Simulation summary

Within DFT (r2SCAN), La<sub>3</sub>Sb<sub>2</sub>As (space group P-3m1) is found to have a V/N of 33.4 Å³/atom.
Li4CrS2Br3 (space group P-3m1) was studied in DFT (r2SCAN), where its V/N equals 18.1 Å³/atom.
KTlO<sub>2</sub> (space group R-3m) was studied in r2SCAN+rVV10, where its V/N equals 15.5 Å³/atom.
silver iodate (space group P2<sub>1</sub>/c) was studied in DFT (r2SCAN), where its V/N equals 15.7 Å³/atom. In the lab, AgIO3 (Pca21) shows a volume of 15.94 Å³/atom (diffraction).
SbBO<sub>3</sub> (space group R3m) was studied in r2SCAN+rVV10, where its V/N equals 12.6 Å³/atom.
Within vdW-DF3-opt2, KSbO (space group P2<sub>1</sub>/m) is found to have a V/N of 24.1 Å³/atom.
AlSbO4 (space group P-421m) was studied in r2SCANh, where its V/N equals 10.1 Å³/atom.
Ca2RhH5 (space group I4mm) was studied in DFT (r2SCAN), where its V/N equals 11.6 Å³/atom.
NbVBr<sub>6</sub> (space group R-3) was studied in r2SCAN+U, where its V/N equals 27.6 Å³/atom.
mercury(II) orthoborate (space group P-1) was studied in r2SCAN+rVV10, where its V/N equals 14.6 Å³/atom. Experimentally, Hg3(BO3)2 (R-3c) has a volume of 13.55 Å³/atom (293 K, diffraction).
Bi4CuCoO8 (space group P-1) was studied in r2SCAN+U, where its V/N equals 14.5 Å³/atom.
Within DFT (r2SCAN), ScAuIn (space group P-62m) (NSP calculation) is found to have a V/N of 20.4 Å³/atom.
Hf<sub>2</sub>GeO<sub>6</sub> (space group I4<sub>1</sub>/a) was studied in hybrid DFT (HSE06), where its V/N equals 10.6 Å³/atom.
CaFe2Cr3O8 (space group R-3m) was studied in DFT (r2SCAN), where its V/N equals 10.9 Å³/atom.
NaLi2AlF6 (space group Pna21) was studied in DFT (r2SCAN), where its V/N equals 10.4 Å³/atom.
Within DFT (PBE), InTaF<sub>6</sub> (space group Fm-3m) is found to have a V/N of 26.9 Å³/atom.